DFT results

Sr2HfTiO6 (Pmm2) was studied in SevenNet-l3i5+D3(BJ) (machine-learned potential), where its E_form equals -3.33 eV per atom.
Within LAK, Ba2FeTaO6 (barium iron tantalum oxide) (P4/mmm, #123) (remark: not the ground state) is found to have a mean density of states in a window of roughly ±0.2 eV centred on EF of 0.095 states/eV per atom, a spin polarization around the Fermi energy of -57.92 % and a maximum atom-resolved spin moment of 4.089 μB.
B2PN (P-4m2, #115) was studied in PBEsol, where its D_calc equals 3.212 g/cm^3, its mean distance to the closest neighbouring atom equals 1.728 Å, its lattice constant a equals 2.886 Å, its lattice parameter c equals 4.134 Å and its mean distance between the phosphorus site and the 4 closest atoms equals 1.888 Å.
CuZr (Cm) (-2% biaxial strain in the (010) plane) was studied in EAM (force field) (remark: doubtful: it relaxed to a cell whose proportions differ from the given one's by over 8%), where its E_strain equals 7.130 meV/atom and its mean in-plane stress (negative in compression) equals -3.139 GPa.
intermetallic GaAl2 (P-3m1, #164) (+1.5% [0001] uniaxial strain) was studied in PET-OMAD-S (machine-learned potential), where its cell volume per atom equals 16.5 Å^3/atom.
Si2CGe (P3m1, #156) was studied in SCAN, where its mean density of states in a window of roughly ±0.2 eV centred on EF equals 0.209 states/eV per atom.
Zn2AsI (R3m) (+2% biaxial strain in the (0001) plane) was studied in HSE06@PBE, where its calculated minimum direct energy gap equals 1.130 eV.
Within PET-OMat-S (machine-learned potential), intermetallic PdIn2Cu3Sn2 (Pm, #6) is found to have a cell volume per atom of 19.2 Å^3/atom.
ZrNiAl (P-62m) (+2% biaxial strain in the (11-20) plane) was studied in PBEsol, where its calculated energy band gap equals 0.00 eV.
Within PET-OMat-S (machine-learned potential), Hf2Zr3C5 (hafnium zirconium carbide) (R-3m, #166) (+1% (10-10) biaxial strain, out-of-plane dimension fixed) is found to have an E_strain of 4.414 meV/atom and a mean in-plane stress (negative in compression) of 5.372 GPa.
fcc Fe (Fm-3m, #225) was studied in LAK (remark: not the ground state), where its net magnetization equals 2.89 μB/atom. In experiments on Fe (fcc, Fm-3m), the saturation moment per atom is 2.5 μB (film, metastable fcc, epitaxial, high-spin, lattice constant 3.65 A).
WMoSe2Te2 (P-6m2, #187) was studied in LDA, where its cell volume per atom equals 21.7 Å^3/atom.
tetragonal WO3 (P4/ncc) (+2.4% biaxial strain in the (001) plane) was studied in r2SCAN (remark: doubtful), where its electron effective mass equals 0.27 m0. As measured, unstrained WO3 (P21/c) has an electron mass of 0.9 m_e (298 K, approximate value).
intermetallic TaCu (R-3m, #166) was studied in ADP (force field) (remark: doubtful: it relaxed to a cell whose proportions differ from the given one's by over 8%), where its cell volume per atom equals 16.0 Å^3/atom.
Within PBEsol, wolframite-type ScTaO4 is found to have a cell volume per atom of 11.6 Å^3/atom.
Within PW91, NiZnTi2O6 (nickel zinc titanium oxide) (R3, #146) is found to have a net magnetization of 0.20 μB/atom.
Si5GeN8 (Pm, #6) ((001)-plane biaxial strain: +3%) was studied in GFN1-xTB (tight binding), where its calculated energy band gap equals 3.54 eV.
Within rev-vdW-DF2+U, Sr4Fe4O11 (strontium iron oxide) (Cmmm, #65) (-3% [001] uniaxial strain) is found to have a mean density of states in a window of roughly ±0.4 eV centred on EF of 0.078 states/eV per atom, a spin polarization around the Fermi energy of 76.25 % and a maximum atom-resolved spin moment of 4.147 μB. When unstrained Sr4Fe4O11 (orthorhombic oxygen-vacancy-ordered perovskite, Cmmm) is measured, the ordered moment is 3.55 μB (powder, for Fe, neutron diffraction).
Within MACE-MPA-0 (machine-learned potential), IrPtCu9Al (Imm2) (-3% biaxial strain in the (001) plane) is found to have an E_strain of 9.229 meV/atom and a mean in-plane stress (negative in compression) of -4.396 GPa.
In3P2As (C222, #21) was studied in PBE, where its E_form equals -0.25 eV per atom.
Within PBEsol, antiperovskite Co3InN (in the ferromagnetic phase) is found to have an E_form of -0.16 eV per atom.
anti-Ruddlesden-Popper Sr4P2O (I4/mmm) was studied in HSE06@PBE, where its calculated minimum direct energy gap equals 2.131 eV.
face-centered cubic Ir ((111)-plane biaxial strain: -0.75%) was studied in SevenNet-0 (machine-learned potential), where its cell volume per atom equals 14.5 Å^3/atom. Measurements on unstrained Ir (Fm-3m) find a volume of 14.15 Å³/atom (diffraction).
Within PET-OMAD-S (machine-learned potential), TaNbN2 (tantalum niobium nitride) (P-6m2, #187) (+2% uniaxial deformation along [0001], cell otherwise fixed) is found to have an E_strain of 9.214 meV/atom and a uniaxial normal stress (compression negative) of 13.49 GPa.